At the rev-vdW-DF2 level, Pb5Ge3O8 [Cm] (ε_biax = -2% in the (010) plane) shows a maximum distance from Ge to its first-shell neighbors of 1.969 Å and a (010) out-of-plane strain of 0.735 %.

According to GGA-PBE, BaHgF4 [R-3m] (at 4 GPa) has a mean atomic volume of 17.1 Å^3/atom.

According to HSE06@PBE, PbZnSSe [R3m] (lattice parameters set to CdZnSSe values) has a theoretical band gap of 0.58 eV.

According to GGA-PBE, PbSnSSe [Pmm2] (ε_biax = -0.75% in the (001) plane) has a mean atomic volume of 27.9 Å^3/atom.

According to MACE-MPA-0 (machine-learned potential), 51R-SiC (+1.5% [0001] uniaxial strain, lateral dimensions fixed) has a strain energy per atom of 3.882 meV per atom and a uniaxial stress (+ tensile, − compressive) of 7.734 GPa.

According to WC, ZrTiVN3 [P3m1] (ε_biax = -3% in the (11-20) plane) has an electronic density of states near the Fermi level (within about 0.2 eV) of 0.494 states/eV per atom.

According to r²SCAN+rVV10, an atomically thin sheet of WSSe (remark: doubtful) has an electron affinity (EA) of 4.15 eV.

According to r²SCAN, Ni5Ga2Al3 [P4/mmm] has an electronic density of states near the Fermi level (within about 0.2 eV) of 0.404 states/eV per atom.

At the r²SCAN+rVV10 level, ScInN2 [C2/m] (ε_biax = +1.6% in the (001) plane) shows a directional harmonic mean hole mass ⟨1/m_h*⟩⁻¹ of 0.566 m_e.

At the SevenNet-l3i5 (machine-learned potential) level, BaBiO3 [Pm-3m] shows a formation energy of -1.81 eV per atom.

At the GGA-PBE level, rocksalt AlAs [Fm-3m] shows a C44 of 20.53 GPa.

According to SevenNet-l3i5 (machine-learned potential), Mg3ZnO4 [P4/mmm] has a mean atomic volume of 9.8 Å^3/atom.

At the PBE+D3(BJ) level, WZrS4 [P-6m2] shows a ρ of 5.786 g cm⁻³, a mean nearest-neighbour distance of 2.484 Å, a unit cell dimension a of 3.329 Å, a unit cell dimension c of 12.06 Å and a mean Zr-site bond distance (CN = 6) of 2.521 Å.

When SnAu (P63/mmc) is measured, the formation enthalpy is -30.5 kJ/mol (at 273 K, by metal solution calorimetry). At the GGA-PBE level, SnAu [P63/mmc] shows a formation energy of -0.02 eV per atom.

According to GGA-PBEsol, PdFePt2Ni4 [Pmmm] (remark: doubtful: it includes the strain energy of another functional's geometry) has a formation energy of -0.10 eV per atom.

According to PBE+D3(BJ), Al2PBr [R3m] has a C13 of 11.05 GPa, a C33 of 33.58 GPa, a C44 of 6.13 GPa and a ν (Hill average) of 0.300.